Computed values

Sn2GeSi (P3m1)
functional: DFT-LDA
density of states within about 0.2 eV of the Fermi level: 0.140 states/eV per atom

rhombohedral perovskite PrAlO3
functional: rMS-RPBEl
remark: doubtful: the cell isn't fully relaxed
density of states within about 0.2 eV of the Fermi level: 1.105 states/eV per atom
spin polarisation near the Fermi level: 100 %
largest spin moment on one atom: 1.894 μB

Ti2TaBi (P4/mmm, tetragonal)
functional: HSE06 hybrid DFT
density of states within about 0.2 eV of the Fermi level: 0.565 states/eV per atom
mean Fermi velocity: 4.674 10⁵ m/s

Ir2PdLi3 (Cmmm, orthorhombic)
functional: HSE06 hybrid DFT
density of states within about 0.2 eV of the Fermi level: 0.559 states/eV per atom

TiCuB (Cmcm, orthorhombic)
functional: r2SCAN+D3(BJ)
density of states within about 0.2 eV of the Fermi level: 0.322 states/eV per atom

Sc3Rh2Ag (P4/mmm, tetragonal)
functional: r2SCAN+rVV10
remark: doubtful
density of states within about 0.2 eV of the Fermi level: 0.456 states/eV per atom

MnFe2Pt (I4/mmm)
functional: DFT-LDA
remark: not the ground state
density of states within about 0.2 eV of the Fermi level: 1.341 states/eV per atom
mean Fermi velocity: 2.723 10⁵ m/s
spin polarisation near the Fermi level: 10.07 %
largest spin moment on one atom: 2.749 μB

Ta5Zn (P-62m, hexagonal)
functional: rVV10
density of states within about 0.2 eV of the Fermi level: 1.320 states/eV per atom

PrRuSi (P4/nmm, tetragonal), on the lattice of PrCoSi
functional: LDA+SOC
remark: 4f moments left out
density of states within about 0.2 eV of the Fermi level: 0.756 states/eV per atom
largest spin moment on one atom: 0.000 μB
expt.: unstrained PrRuSi (P4/nmm): ordered moment = 2.67 μB (for Pr, neutron diffraction)

MgYAu2Cd2 (P-3m1, trigonal), +1.5% biaxial strain in the (0001) plane
functional: HSE06 hybrid DFT
density of states within about 0.2 eV of the Fermi level: 0.401 states/eV per atom
energy relative to the unstrained cell: 5.790 meV/atom
mean in-plane stress, positive in tension: 2.817 GPa

FeGa2O4 (P-3m1)
functional: vdW-DF2
density of states within about 0.2 eV of the Fermi level: 0.342 states/eV per atom
spin polarisation near the Fermi level: -86.58 %
largest spin moment on one atom: 3.722 μB

HfIrAuSn (I-4m2, tetragonal)
functional: vdW-DF-cx
density of states within about 0.2 eV of the Fermi level: 0.405 states/eV per atom
mean Fermi velocity: 3.115 10⁵ m/s

ZrTaB4 (Immm, orthorhombic)
functional: DFT-LDA
density of states within about 0.2 eV of the Fermi level: 0.221 states/eV per atom

Ti3FeAl4 (P4/mmm, tetragonal)
functional: AM05
density of states within about 0.2 eV of the Fermi level: 0.977 states/eV per atom

SrAlPd2Ga (I-4m2), on the lattice of SrMgPd2Ga
functional: r2SCAN meta-GGA
density of states within about 0.2 eV of the Fermi level: 0.463 states/eV per atom
Drude plasma energy (mean over directions): 5.898 eV
Drude plasma energy (in the basal plane): 6.687 eV
resistivity times mean free path, ρλ (mean over directions): 11.49 10⁻¹⁶ Ω m²
resistivity times mean free path, ρλ (in the basal plane): 8.985 10⁻¹⁶ Ω m²

AgCuAl2 (I4/mmm), on the lattice of AgCuZn2
functional: HISS
density of states within about 0.2 eV of the Fermi level: 0.289 states/eV per atom
mean Fermi velocity: 9.570 10⁵ m/s

AgZn2Ga (R3m, rhombohedral), +1.12% shear strain between [1-100] and [11-20]
functional: r2SCAN+rVV10
density of states within about 0.2 eV of the Fermi level: 0.263 states/eV per atom
mean Fermi velocity: 10.36 10⁵ m/s

Mn2FeNi (Pmm2, orthorhombic), at 4 GPa
functional: r2SCAN meta-GGA
density of states within about 0.2 eV of the Fermi level: 1.039 states/eV per atom
mean Fermi velocity: 2.331 10⁵ m/s

V3S5Se (Cm, monoclinic)
functional: DFT-LDA
density of states within about 0.2 eV of the Fermi level: 0.567 states/eV per atom

PdCu2Ag (P4/mmm, tetragonal), on the lattice of PdCu2In
functional: MS2
remark: doubtful
density of states within about 0.2 eV of the Fermi level: 0.320 states/eV per atom

Sc2PBi (P63/mmc), at 1.5 GPa
functional: WC
density of states within about 0.2 eV of the Fermi level: 0.529 states/eV per atom

TiIrAl5 (P4/mmm, tetragonal)
functional: WC
density of states within about 0.2 eV of the Fermi level: 0.443 states/eV per atom

Hf4PtCu (P4/mmm, tetragonal)
functional: LAK
density of states within about 0.2 eV of the Fermi level: 0.587 states/eV per atom

W3S2Se4 (P3m1, trigonal)
functional: revTPSS
remark: doubtful
density of states within about 0.2 eV of the Fermi level: 0.365 states/eV per atom